PBE predicts that the (10-10) surface of TiMoN2 in P-3m1 (7.4 Å film) has a γ_surf of 2.00 J/m^2.
LDA gives the (010) facet of NiZrSi2 in Pmn21 (17.2 Å film) a density of states within about 0.2 eV of the Fermi energy of 0.414 states/eV per atom.
PBE+D3(BJ) predicts that a neutral N vacancy (site 4 of 4) in ordered Ge1.5Si1.5N4 in C2 (28-atom cell) has a calculated largest energy gap near the Fermi level of 0.833 eV and a calculated energy gap between occupied and unoccupied states of 0.000 eV.
PBE predicts that the (11-20) facet of AlGa2In2Sb5 in R3m (4.5 Å film) has a calculated band-gap energy of 1.09 eV.
r2SCAN+D4 gives Hg3Cd2ZnS3Te3 in Cm (remark: doubtful: it includes the strain energy of another functional's geometry) a formation enthalpy of -0.39 eV atom⁻¹.
PBE gives Ni2Pd in I4/mmm a longitudinal sound speed in the polycrystalline material of 5.281 km s⁻¹, a transverse elastic wave velocity in the polycrystal of 2.688 km s⁻¹ and a Θ_D (elastic) of 386.6 K.
PBEsol+D3(BJ) gives a two-dimensional crystal of ordered GaSe0.625S0.375 an ionization potential of 5.93 eV.
As measured, CsLiMoO4 (F-43m) has an optical gap of 4.2 eV (single crystal, optical absorption edge). revPBE predicts that cubic cesium lithium molybdate has a calculated largest energy gap near the Fermi level of 4.416 eV and a calculated energy gap between occupied and unoccupied states of 4.416 eV.
MACE-MPA-0 (machine-learned potential) gives the (010) facet of SiCO4 in Cc (11.7 Å film) a γ_surf of 0.51 J/m^2.
PBE+D3(BJ) gives Pt2SSe3 in P2/m a lattice parameter a of 6.447 Å, a lattice parameter b of 3.720 Å, a c of 9.596 Å, a calculated density of 9.512 g/cm^3, a mean nearest-neighbour distance of 2.466 Å and an angle β between the conventional lattice vectors a and c of 90.26 °.
PBEsol gives the (11-20) facet of ZnCaO2 in R-3m (8.0 Å film) an EA of 2.66 eV.
PBEsol gives a neutral Ti-on-vanadium antisite defect in VTiGe4 in F222 (36-atom cell) a density of states within about 0.4 eV of the Fermi energy of 0.428 states/eV per atom.
revTPSS predicts that a (100) surface slab of magnesium metasilicate (MgSiO3) (about 10 Å thick (on the ordered crystal's own axes)) has an EA of 3.08 eV.
TPSS predicts that a neutral Na-on-Ce antisite defect in CeBaNaAsO6 in F-43m (40-atom cell) (remark: doubtful: the moment doesn't fit the electron count, so bands are partly filled on this k-mesh) has a net magnetic moment of the simulation cell (spin only) of 2.473 μ_B and a largest atomic spin magnetic moment of 0.207 μ_B.
Measurements on AlPt3 (P4/mbm) find a = 5.465, c = 7.804 Å (GaPt3 type, powder XRD with LaB6 standard). r²SCAN predicts that AlPt3 in P4/mbm has a lattice parameter a of 5.482 Å and a c of 7.861 Å.
r2SCAN+D3(BJ)+SOC gives a sheet of BiSbN2F2 in C2/c (1 layer) (remark: doubtful: it includes the strain energy of another functional's geometry) a formation enthalpy of -0.68 eV atom⁻¹.
PBE+D3 gives ordered SiSe0.5S1.5 in C2 (remark: doubtful: it includes the strain energy of another functional's geometry) a mixing enthalpy with respect to I-42d SiS2 and I-42d SiSe2 of 6.125 meV atom⁻¹.
HSE06 predicts that InScSi2O7 in C2 has a calculated band-gap energy of 5.25 eV.
SCAN predicts that ordered AlAs0.5Sb0.5 in R3m has a calculated largest energy gap near the Fermi level of 0.679 eV and a calculated energy gap between occupied and unoccupied states of 0.679 eV.
PBE predicts that a neutral P vacancy (next to 1 Ga and 3 In) in InGaP2 in Pmn21 (under -2.25% of biaxial strain in the (001) plane, 32-atom cell, from the pure elements) has an E_form of 2.11 eV.
PBE gives a two-dimensional crystal of platinum disulfide (PtS2) in P-3m1 (3 layers) an EA of 4.84 eV.
PBEsol gives the (0001) facet of LiHg3 in P63/mmc (12.0 Å film) (remark: doubtful: it includes the strain energy of another functional's geometry) a γ_surf of 0.59 J/m^2.
PBE+D3(BJ) gives a two-dimensional crystal of ordered Sb2S1.5Se1.5 in Pmc21 (1 layer) a cleavage energy of 0.62 J/m^2.
PBE+D3 gives a Cd dopant on an Al site in Al2AsPO8 in I-4 (1 in 4) (remark: doubtful: it includes the strain energy of another functional's geometry) a substitution energy of 7.14 eV.